First-principles data

[DFT-PBEsol] Au₂Cu in I4/mmm, No. 139: volume per atom = 15 A^3/atom
[DFT (r2SCAN)] Y2In2S in R-3m, +1% biaxial strain in the (0001) plane: volume per atom = 27 A^3/atom
[DFT (r2SCAN)] Cs6H4IBr in C2/m: volume per atom = 39 A^3/atom
[r²SCAN+D3(BJ)-ATM] La₂Sc₃P₄As in Imm2, No. 44: volume per atom = 23 A^3/atom
[PET-OMat-S (machine-learned potential)] Sc3FeO in Pm-3m, -1% biaxial strain in the (111) plane: volume per atom = 17 A^3/atom
[PET-OMat-S (machine-learned potential)] Sr₂PtZnN in P4/mmm, No. 123: volume per atom = 23 A^3/atom
[hybrid DFT (HSE06)] Zn₂HgSTe₂ in Imm2, No. 44: volume per atom = 28 A^3/atom
[DFT-PBEsol] NbSn₂ in I4/mcm, No. 140: volume per atom = 22 A^3/atom; vs experimental value: NbSn2 (Fddd): volume 22.12 Å³/atom (diffraction)
[hybrid DFT (HSE06)] LaAu5 in P4/mmm: volume per atom = 21 A^3/atom
[hybrid DFT (HSE06)] BaSrCdCl6 in Imm2: volume per atom = 28 A^3/atom
[HSE06+D3(BJ)] NbCdI₄ in C2/m, No. 12: volume per atom = 31 A^3/atom
[WC] Cs₂Rb₂BeAsP in R3m, No. 160: volume per atom = 38 A^3/atom
[DFT (LDA)] Ga₂PAs in Cm, No. 8: volume per atom = 21 A^3/atom
[PET-MAD-S 1.6 (machine-learned potential)] In₃SbAs₂ in I4̄m2, No. 119: volume per atom = 30 A^3/atom
[DFT (r2SCAN)] LuInV₂O₈ in I4̄m2, No. 119: volume per atom = 12 A^3/atom
[MACE-MPA-0 (machine-learned potential)] HfCr5Ga2 in P-4m2: volume per atom = 13 A^3/atom
[TM] Ir₂AlSi in Fm3̄m, No. 225: volume per atom = 13 A^3/atom
[MACE-MPA-0 (machine-learned potential)] ZnCd2O3 in Cc: volume per atom = 15 A^3/atom
[DFT (LDA)] MnS in I-4m2: volume per atom = 19 A^3/atom; vs experimental value: MnS (F-43m): volume 21.95 Å³/atom (diffraction)
[SCAN] VFe₃ in Pm3̄m, No. 221 (remark: doubtful): volume per atom = 12 A^3/atom
[DFT (r2SCAN)] LuTaO₄ in Cmcm, No. 63: volume per atom = 16 A^3/atom; vs experimental value: LuTaO4 (P2/c): volume 11.92 Å³/atom (diffraction)
[hybrid DFT (HSE06)] MgPb2ZnTe4 in R3m: volume per atom = 38 A^3/atom
[hybrid DFT (HSE06)] MgCdZn₂S₄ in P4̄2m, No. 111: volume per atom = 22 A^3/atom
[hybrid DFT (HSE06)] CrAlH6 in R-3: volume per atom = 8 A^3/atom
[SevenNet-0 (machine-learned potential)] La2RhNiB2N2 in P-4m2: volume per atom = 14 A^3/atom
[hybrid DFT (HSE06)] Al₂O₃ in R3m, No. 160, under biaxial strain of +2.4% in the (101̄0) plane: volume per atom = 9 A^3/atom; vs experimental value: unstrained Al2O3 (R-3c): volume 8.50 Å³/atom (diffraction)
[SOGGA11] Zr2InS in R3m: volume per atom = 21 A^3/atom
[SevenNet-0 (machine-learned potential)] Na₅Ga₂ in R3̄m, No. 166: volume per atom = 27 A^3/atom
[r²SCAN+rVV10] NiCu2Si in I4/mmm: volume per atom = 11 A^3/atom
[DFT (r2SCAN)] SrRu2O6 in P-31m: volume per atom = 14 A^3/atom
[PET-MAD-S 1.6 (machine-learned potential)] LuCuSn in P6₃mc, No. 186: volume per atom = 20 A^3/atom
[hybrid DFT (HSE06)] Mn4Pd3Ni in P4/mmm: volume per atom = 15 A^3/atom